Computed values

| Compound | Space group | System | Theory | Remark | Result | measured |
|---|---|---|---|---|---|---|
| Ba6Mn2N6O | R-3 | - | PET-OMat-S (machine-learned potential) | - | C44 23.03 GPa; ν_VRH 0.272; longitudinal wave velocity of the polycrystalline aggregate 3.985 km s⁻¹; S-wave velocity of the polycrystalline material 2.231 km s⁻¹; ΘD (elastic) 265.4 K | - |
| Mg3Al2P4 | C2/c, monoclinic | at 6 GPa | GW (G0W0 from HSE06) | - | theoretical VBM–CBM gap 1.99 eV | - |
| Pb2TiO4 | I4/mmm, tetragonal | at 6 GPa | LDA | - | theoretical VBM–CBM gap 1.21 eV | - |
| Na5AgAs2S8 | Pm, monoclinic | +0.75% uniaxial strain along [010] | r²SCAN | - | theoretical VBM–CBM gap 2.04 eV | - |
| NaBiHf2O6 | C2/m, monoclinic | - | ωB97X | - | theoretical Eg (direct) 8.889 eV | - |
| In7GaSb8 | P-4m2 | - | SCAN | doubtful: it includes the strain energy of another functional's geometry | formation energy -0.17 eV per atom | - |
| SrAu3Ni2 | P6/mmm | - | HSE06 | doubtful: the run may have ended in a false, metastable or unconverged electronic or spin state | magnetic moment 0.16 μB per atom | - |
| BaNiO3 | P63mc, hexagonal | +1% biaxial strain in the (10-10) plane | PET-OMat-S (machine-learned potential) | - | average volume per atom 13.8 Å³/atom | unstrained BaNiO3 (P63mc): volume = 13.20 Å³/atom (diffraction) |
| Cs3RhF6 | C2/m, monoclinic | +2% uniaxial strain along [010], other dimensions held | SevenNet-0 (machine-learned potential) | - | strain energy per atom 1.016 meV atom⁻¹; stress along the uniaxial loading direction (positive for tension) 0.718 GPa | - |
| Fe2Pt7 | P-62m, hexagonal | - | PBEsol | - | electronic DOS in a window of about ±0.2 eV centered on the Fermi energy 0.767 states/eV per atom; spin polarisation of the electronic states near the Fermi level -13.70 %; highest spin magnetic moment among all atomic sites 3.107 Bohr magnetons | - |
| NbIrGa5 | P4/mmm, tetragonal | - | PBEsol | - | theoretical VBM–CBM gap 0.00 eV | - |
| Zr3S4Te2 | P3m1, trigonal | at 1.5 GPa | MS0 | - | electronic DOS in a window of about ±0.2 eV centered on the Fermi energy 0.233 states/eV per atom | - |